{"compound": "cubic Au6CeSb", "space_group": "Fm-3m", "method": "r2SCAN", "average volume per atom [A^3/atom]": 21}
{"compound": "TmZrPd4Sn2", "space_group": "P4/mmm", "method": "PBE", "average volume per atom [A^3/atom]": 19}
{"compound": "hexagonal TlZnY", "space_group": "P63mc", "method": "PBE", "average volume per atom [A^3/atom]": 23}
{"compound": "tetragonal BeNa3ICl4", "space_group": "P4/nmm", "method": "PBE", "average volume per atom [A^3/atom]": 27}
{"compound": "KCl2", "space_group": "C2/m", "method": "r2SCAN", "average volume per atom [A^3/atom]": 32}
{"compound": "cubic CeNaRb2I6", "space_group": "Fm-3m", "method": "r2SCAN+U", "average volume per atom [A^3/atom]": 48}
{"compound": "Cs8Co2Se6I3", "space_group": "Cm", "method": "r2SCAN+rVV10", "average volume per atom [A^3/atom]": 40}
{"compound": "orthorhombic BeRb2F4", "space_group": "Pnma", "method": "r2SCAN", "average volume per atom [A^3/atom]": 16, "observed": "volume 16.21 Å³/atom (diffraction)"}
{"compound": "cubic In4Co8Zr3Y", "space_group": "Pm-3m", "method": "r2SCAN", "average volume per atom [A^3/atom]": 16}
{"compound": "orthorhombic AuRbCO3", "space_group": "Pmma", "method": "HSE06+D3", "average volume per atom [A^3/atom]": 16}
{"compound": "half-Heusler MgLiP", "method": "r2SCAN", "average volume per atom [A^3/atom]": 18}
{"compound": "orthorhombic TlOF", "space_group": "Pbcm", "method": "r2SCAN", "average volume per atom [A^3/atom]": 14}
{"compound": "SiNH", "space_group": "P213", "method": "r2SCAN", "average volume per atom [A^3/atom]": 9}
{"compound": "cubic Co4MnLu", "space_group": "F-43m", "method": "r2SCAN", "average volume per atom [A^3/atom]": 14}
{"compound": "hexagonal CuCN", "space_group": "P63mc", "method": "r2SCAN", "average volume per atom [A^3/atom]": 12}
{"compound": "orthorhombic MoO2Br2", "space_group": "Fmm2", "method": "r2SCAN+rVV10", "average volume per atom [A^3/atom]": 22}